First-principles data

GGA-PBEsol run on NiPdIn₂ intermetallic in No. 12, fixed NiAuIn₂ cell finished: density of states N(E) averaged over approximately EF ± 0.4 eV = 0.475 states/eV per atom
MACE-MPA-0 (machine-learned potential) run on lanthanum scandium aluminum oxide LaSc₂AlO₆ in No. 155 finished: lowest optical phonon frequency at Γ (imaginary shown as negative) = -175.8 cm⁻¹
PBE+D3(BJ) run on CdSnO2 in P4mm, at 2 GPa finished: length of lattice vector a = 3.929 Å, lattice parameter c = 4.153 Å, calculated density = 6.814 g/cc, mean nearest-neighbour (NN) spacing = 2.205 Å
mBJ run on tin scandium tantalum oxide Sn₂ScTaO₆ in No. 123 finished: calculated band gap = 2.40 eV
GGA-PBE run on indium gallium phosphide In₂Ga₃P₅ in No. 119 finished: mean atomic volume = 23.0 A^3/atom
BLYP run on Ta2Rh in I4/mcm (remark: without LO-TO splitting) finished: highest-frequency Γ mode without LO–TO splitting = 312 cm⁻¹
GGA-PBEsol run on platinum palladium silicide PtPdSi₂ in No. 31 (remark: doubtful: it includes the strain energy of another functional's geometry) finished: heat of formation = -0.68 eV per atom
MACE-MPA-0 (machine-learned potential) run on indium gallium aluminum oxide In₂GaAlO₆ in No. 8 finished: Voigt–Reuss–Hill shear modulus = 58.90 GPa, Hill-averaged Young's modulus = 153.8 GPa, Poisson's ratio (Hill) = 0.305, polycrystalline longitudinal sound velocity = 6.127 km s⁻¹, transverse acoustic velocity vT in polycrystalline form = 3.243 km s⁻¹, Debye temperature (elastic) = 464.8 K
GGA-PBEsol run on corundum O₃V₂, [0001] axis strained uniaxially by +2.4% finished: mean atomic volume = 9.4 A^3/atom [expt.: unstrained O3V2 (R-3c): volume 9.91 Å³/atom (diffraction)]
GGA-PBE run on AsB₃Ga₃N₅ in No. 8, [100] axis strained uniaxially by +1.6% finished: mean atomic volume = 11.7 A^3/atom
GGA-PBE run on lead calcium tin oxide PbCaSn₂O₆ in No. 123 finished: mean atomic volume = 13.7 A^3/atom
rSCAN run on CdGeN₂ in No. 156 finished: D(EF) = 0.084 states/eV per atom
MACE-MPA-0+D3(BJ) (machine-learned potential) run on AsClMg₂ in No. 156, (0001) in-plane biaxial strain of +1.2% finished: strain energy = 2.106 meV/atom, average in-plane stress (tensile positive) = 1.208 GPa
r²SCAN run on BCLa in No. 107 finished: density of states N(E) averaged over approximately EF ± 0.2 eV = 0.412 states/eV per atom, average vF = 2.329 10⁵ m/s
GGA-PBE run on scandium indium aluminum oxide ScIn₂AlO₆ in No. 146 (remark: doubtful) finished: harmonic average of the effective mass of holes over crystal directions = 2.215 m_0
GGA-PBE run on neodymium selenide NdSe in No. 225, fixed NdTe cell (remark: without LO-TO splitting) finished: highest-frequency Γ mode without LO–TO splitting = 105 cm⁻¹
SevenNet-l3i5+D3(BJ) (machine-learned potential) run on BaO₆PbSnTi in No. 119 finished: mean atomic volume = 13.3 A^3/atom
GGA-PBEsol run on CoCu intermetallic in No. 194, ε_biax = +1.5% in the (0001) plane, all other strains zero finished: mean nearest-neighbour (NN) spacing = 2.500 Å, min. Cu–1NN distance = 2.500 Å, distance from Cu to its farthest first-shell neighbor = 2.535 Å
r²SCAN run on cadmium zinc tin oxide CdZnSn₄O₁₀ in No. 38 finished: calculated band gap = 1.31 eV
GGA-PBE run on vanadium zinc carbide V₃Zn₂C in No. 213 finished: length of lattice vector a = 6.634 Å
GGA-PBEsol run on GaAl2Sb3 in P3m1, at 3 GPa finished: volumetric change = -4.895 %
PBE+D3 run on cesium rubidium hydride CsRbH₂ in No. 166 (remark: doubtful) finished: average electron effective mass = 0.48 m_0
HSE run on Zn2TeSe in P3m1 finished: calculated band gap = 1.51 eV [expt.: ZnSe0.5Te0.5 (alloy, F-43m): band gap 2.3 eV]
DFT-LDA run on GeNi₂Si in No. 4, (001) in-plane biaxial strain of +2% finished: density of states N(E) averaged over approximately EF ± 0.2 eV = 0.381 states/eV per atom
RPBE run on scandium indium nitride Sc₅In₂N₇ in No. 12, C2/m-type order, 38% pairs of dissimilar atoms finished: harmonic average of the effective mass of holes over crystal directions = 0.878 m_0
GGA-PBEsol run on Bi₂GeTe₄, sheet finished: length of lattice vector a = 4.264 Å, mean nearest-neighbour (NN) spacing = 3.000 Å, vertical height h between the lowest and highest atoms = 11.11 Å, min. Bi–1NN distance = 3.026 Å, distance from Bi to its farthest first-shell neighbor = 3.221 Å
GGA-PBEsol run on zinc-blende NiO in No. 216 finished: total magnetic moment per atom = 0.86 μ_B/atom
GGA-PBE run on bismuth antimonide Bi₅Sb₃ in No. 160, [112̄0] axis strained uniaxially by +0.8% finished: calculated band gap = 0.00 eV
PET-OMAD-S (machine-learned potential) run on GeSi₃ in No. 156 finished: mean atomic volume = 20.6 A^3/atom
PET-MAD-S 1.6 (machine-learned potential) run on Al₅AsGaN₅ in No. 156 (remark: doubtful: it includes the strain energy of another functional's geometry) finished: heat of formation = -1.12 eV per atom
GGA-PBE run on scandium indium aluminum nitride Sc₃InAlN₅ in No. 160, [11̄00] axis strained uniaxially by +1% finished: mean atomic volume = 11.3 A^3/atom
MACE-MPA-0 (machine-learned potential) run on cadmium scandium oxide CdSc₂O₄ in No. 227, fixed CdIn₂O₄ cell finished: lowest optical phonon frequency at Γ (imaginary shown as negative) = 101.8 cm⁻¹